DFT results

Q: What does rev-vdW-DF2 give for the (001) surface of α-cristobalite SiO2 [P41212] (7.0 Å film)?
A: The theoretical band-gap energy is 3.91 eV.
When SiO2 (P3221) is measured, the optical gap is 8.5 eV (the onset of absorption, not the exciton's peak, at 80 K, by optical absorption, on a single crystal).

Q: What does PBE+D3(BJ) give for In2GaAs3 [No. 119]?
A: The theoretical band-gap energy is 0.00 eV.

Q: What does MS2 give for Sn2SeTe [No. 123]?
A: The theoretical band-gap energy is 0.00 eV.

Q: What does DFT (r2SCAN) give for SnSiO4 [No. 109]?
A: The theoretical band-gap energy is 2.84 eV.

Q: What does HSE06@PBE give for ZnSn2O3 [Cm]?
A: The theoretical band-gap energy is 1.82 eV.

Q: What does DFT (r2SCAN) give for the (100) surface of HfZrO4 [P21] (10.1 Å film)?
A: The theoretical band-gap energy is 3.86 eV.

Task: estimate the PBE+D3(BJ) result for RbO3Cl [No. 160].
Answer: theoretical band-gap energy 5.28 eV

Task: estimate the rSCAN result for Ga3P2Sb [No. 156] (remark: doubtful: the gap is so narrow that the bands may be crossed or inverted).
Answer: theoretical band-gap energy 0.14 eV
In the lab, Ga3P2Sb (alloy, F-43m) shows a band gap of 1.7 eV (film, spectroscopic ellipsometry).

Q: What does DFT (PBEsol) give for Mg2HfGeO6 [No. 8]?
A: The theoretical band-gap energy is 3.04 eV.

Q: What does DFT (PBEsol) give for CO2 [No. 180]?
A: The theoretical band-gap energy is 6.25 eV.

Task: estimate the HSE06@PBE result for wurtzite BP [P63mc].
Answer: theoretical band-gap energy 1.67 eV
As measured, BP (zincblende, F-43m) has a band gap of 2.1 eV (300 K).

Q: What does DFT (PBE) give for the (110) facet of TeSe [No. 123] (11.6 Å thick)?
A: The theoretical band-gap energy is 0.00 eV.
Experimentally, bulk Se0.5Te0.5 (alloy, P3121) has an optical gap of 0.75 eV (approximate, nominal composition, optical absorption).